Computed values

α-BeO by revPBE+D3 → elastic constant C33 485 GPa, elastic constant C44 141 GPa, elastic constant C66 160 GPa [experiment: C33 491.6 GPa (wurtzite, single crystal, 298 K, adiabatic), C44 148 GPa (bromellite), C66 163 GPa (single crystal)]
α-MoO3 by r2SCAN+rVV10 → ΔEf -2.1 eV atom⁻¹ [experiment: formation enthalpy -180 kcal/mol, or -1.95 eV/atom]
BaCu2GeS4 (P3121) by rVV10 → volume per atom 22 Å³/atom [experiment: BaCu2GeS4 (P31): volume 21.65 Å³/atom (diffraction)]
pyrite FeS2 (Pa-3) by HSEsol → ΔEf -0.6 eV atom⁻¹ [experiment: formation enthalpy -178.2 kJ/mol, or -0.6156 eV/atom (pyrite, 298.15 K)]
cubic ZnSc2S4 (Fd-3m) by BEEF-vdW → ΔEf -1.6 eV atom⁻¹
B1 SrO by r2SCAN+D3 → optical dielectric constant 3.52 [experiment: electronic permittivity 3.31 (square of refractive index)]
K2Mn(SO4)2·2H2O (P-1) by HSEsol → lattice parameter along the a axis 6.493 Å, cell length b 7.344 Å, lattice constant c 10.634 Å, interaxial angle alpha 72.59 deg, ∠(a, c) 74.08 deg, lattice angle γ 69.03 deg
scheelite-type PbWO4 (I4_1/a) by PET-OMATPES (a learned potential that was trained on r2SCAN), at its own relaxed structure and not DFT's → ΔEf -2.0 eV atom⁻¹ [experiment: formation enthalpy -1121 kJ/mol (298 K, Kubaschewski's thermochemical tables)]
chalcopyrite CdSiAs2 by revPBE → total (electronic + ionic) dielectric constant 17
tellurobismuthite (Bi2Te3) by LAK (remark: without LO-TO splitting) → maximum zone-center phonon frequency (no LO-TO splitting) 136 1/cm [experiment: highest zone-centre phonon 137.6 cm⁻¹ (4 K, Raman scattering)]
rutile MnF2 (P42/mnm) by RPBE → elastic constant C33 137 GPa, elastic constant C44 24.5 GPa, elastic constant C66 54.9 GPa [experiment: C33 169.1 GPa (single crystal, 200 K, ultrasonic velocity), C44 31.85 GPa (rutile, single crystal, 300 K, ultrasonic velocity), C66 67.7 GPa (rutile, single crystal, ultrasonic light diffraction)]
MnSO4 (Cmcm) by r2SCAN+D4 → volume per atom 12 Å³/atom [experiment: volume 12.09 Å³/atom (diffraction)]
defect stannite HgIn2Te4 by revPBE+D3 → elastic constant C33 41.8 GPa, elastic constant C44 20.8 GPa, elastic constant C66 26.2 GPa [experiment: C33 44.7 GPa (defect stannite, single crystal, 77 K or room temperature, ultrasonic pulse superposition), C44 21.4 GPa (defect stannite, single crystal, ultrasonic pulse superposition), C66 24.1 GPa (defect stannite, single crystal, 77 K, ultrasonic)]
lorandite (TlAsS2), structure relaxed with r2SCAN+rVV10 by DD-RSH-CAM with spin-orbit coupling → calculated band gap 2.3 eV [experiment: band gap 1.8 eV (lorandite)]
millerite (NiS) by GGA-PBEsol → volume per atom 13 Å³/atom [experiment: volume 13.96 Å³/atom (diffraction)]
olivine-type Tm2ZnS4, single point on the r2SCAN geometry by B3LYP (remark: 4f levels left out) → calculated direct band gap 3.76 eV [experiment: band gap 3.6 eV (olivine type)]